DFT results

Formula, Space group, experiment, Method, Result
Heusler Mn₂VAl, "Fm3̄m, cubic", "ordered moment 1.5 μB (L21, for Mn, 298 K, neutron powder diffraction), ordered moment 0.9 μB (for V, by neutron diffraction)", r²SCAN, spin magnetic moment of Mn 3.30 Bohr magnetons; spin magnetic moment of V 2.03 Bohr magnetons
L12 Mn3Ir, Pm-3m, "ordered moment 2.6 μB (L12 (AuCu3 type), for Mn)", vdW-DF2, spin magnetic moment of Mn 2.81 Bohr magnetons
CaMn2O4, Pbcm, "ordered moment 3.6 μB (orthorhombic, for Mn, 4.2 K)", RPBE, spin magnetic moment of Mn 3.06 Bohr magnetons
Mn₂SiO₄, "Pnma, orthorhombic", "ordered moment 2.56 μB (tephroite, single crystal, for Mn, 20 K, M1 site, antiferromagnetic component, in applied magnetic field, polarized neutron diffraction)", B3LYP, spin magnetic moment of Mn 4.25 Bohr magnetons
Cu2MnAl Heusler alloy, Fm-3m, "ordered moment 3.7 μB (for Mn, 77 K, neutron diffraction)", r²SCAN+rVV10, spin magnetic moment of Mn 3.71 Bohr magnetons
h-LuMnO₃, "P6₃cm, hexagonal", "ordered moment 3.7 μB (hexagonal, for Mn, 4.2 K)", GGA-PBE, spin magnetic moment of Mn 3.05 Bohr magnetons
hexagonal Mn₅Si₃, "P6₃/mcm, hexagonal", "ordered moment 2.3 μB (for Mn, the largest of the sites' moments)", PBE+D3, spin magnetic moment of Mn 2.34 Bohr magnetons
MnGeAs2, I-42d, -, PBE+U, spin magnetic moment of Mn 4.37 Bohr magnetons
Mn₃Sn, "P6₃/mmc, hexagonal", "ordered moment 3 μB (hexagonal, AB-stacked breathing kagome, for Mn, neutron diffraction)", LDA, spin magnetic moment of Mn 1.59 Bohr magnetons
Mn7SiO12, I41/acd, -, AM05, spin magnetic moment of Mn 3.80 Bohr magnetons
cubic perovskite KMnF₃, -, "ordered moment 5 μB (perovskite, for Mn)", rVV10, spin magnetic moment of Mn 4.09 Bohr magnetons
Mn₃Si, "Fm3̄m, cubic", "ordered moment 1.72 μB (DO3, for Mn, B site)", BLYP, spin magnetic moment of Mn 2.51 Bohr magnetons